DFT results

compound, space group, system, theory, remark, result, measured
trigonal Zn2CdMgTe4, P3m1, -, PET-OMat-S (machine-learned potential), -, enthalpy of formation -0.56 eV atom⁻¹, -
monoclinic Co3Ru7Mo2, Pm, -, DFT (PBEsol), -, density of states within about 0.4 eV of the Fermi energy 0.916 states/eV per atom; DOS spin polarization near EF -0.49 %; Hill-averaged shear modulus GH 171.7 GPa; Young's modulus E in the Hill approximation 435.5 GPa; max. atomic spin moment ms 0.520 μ_B; polycrystalline Poisson's ratio ν (Hill average) 0.268, -
CdAl2O4, R3m, -, SevenNet-0 (machine-learned potential), -, atomic volume 10.9 Å3/atom, -
tetragonal Ta2Si, I4/mcm, -, r2SCAN meta-GGA, -, density of states within about 0.2 eV of the Fermi energy 0.508 states/eV per atom, -
orthorhombic WCa2SrN4, Pmn21, -, r2SCAN meta-GGA, doubtful, harmonic mean of the directional hole effective masses 1.802 m_e, -
trigonal ZrHf3Sb2As2, P-3m1, "(10-10) biaxial strain, ε∥ = +3%, ε⊥ = 0", r2SCAN meta-GGA, -, computed band gap Eg 0.00 eV, -
triclinic C10H8Cl2CuI2N2, P-1, uniaxial [100] strain of +1%, r2SCAN+D3(BJ), doubtful: the result may have an error that comes from the set-up or the analysis, conduction-band effective mass 4.30 m_e, -
cation-ordered rock salt NbLi3O4, -, -, DD-RSH-CAM, -, computed band gap Eg 7.11 eV, -
orthorhombic CP2OSe2, P212121, -, r2SCAN+D3(BJ), -, threshold energy for strong absorption (10 per micrometer) 1.423 eV; power reflection coefficient at 589 nm 21.29 %; refractive index at 589 nm 2.472; Im(ñ) at 589 nm 0.712; refractive index at 193 nm 1.836; Im(ñ) at 193 nm 1.104, -
rhombohedral Al4C3, -, +3.6% shear deformation between [1-100] and [11-20], PBEsol+D3(BJ), -, computed band gap Eg 0.95 eV, "unstrained Al4C3 (R-3m): band gap = 2.3 eV (single crystal, optical absorption)"
cubic BiInCs2Br6, Fm-3m, (001)-plane biaxial strain: -1%, evGW0@PBEsol, -, computed smallest direct gap 1.392 eV, -
orthorhombic GaIr2B, Cmcm, -, RPA@r2SCAN, -, enthalpy of formation -0.30 eV atom⁻¹, -